Computed values

HSEsol predicts that Ba3SrSn4O12 in Pmm2 has a computed bandgap of 2.6 eV. r²SCAN+D4 gives the (101) facet of low cristobalite (silica) (8.0 Å slab) a computed bandgap of 6.2 eV. In the lab, bulk SiO2 (quartz, P3121) shows a band gap of 9.3 eV (single crystal, 298 K, indirect). HSEsol gives a sheet of GeSb2Se2Te2 in R3m (2 layers) (remark: doubtful: the gap is so narrow that the bands may be crossed or inverted) a computed bandgap of 0.1 eV. HSE06@PBE gives the (11-20) surface of wurtzite BP in P63mc (11.2 Å film) a computed bandgap of 1.6 eV. Measurements on bulk BP (F-43m) find a band gap of 2.0 eV (300 K). GGA-PBEsol predicts that a (100)-oriented slab of RuNi (thickness ≈ 8 Å, indexed as {111} in the underlying cubic cell, Cu substituted for the outermost Ni) has a computed bandgap of 0.0 eV. HSE predicts that the (0001) facet of β-silicon nitride (4.4 Å slab) has a computed bandgap of 2.5 eV. Experimentally, bulk Si3N4 (cubic spinel, Fd-3m) has a band gap of 4.8 eV (powder, soft X-ray absorption and emission spectroscopy). PBE0@PBE predicts that the (110) facet of hawleyite (cadmium sulfide) (10.5 Å slab) has a computed bandgap of 3.1 eV. Measurements on bulk CdS (sphalerite, F-43m) find a band gap of 2.42 eV (298 K).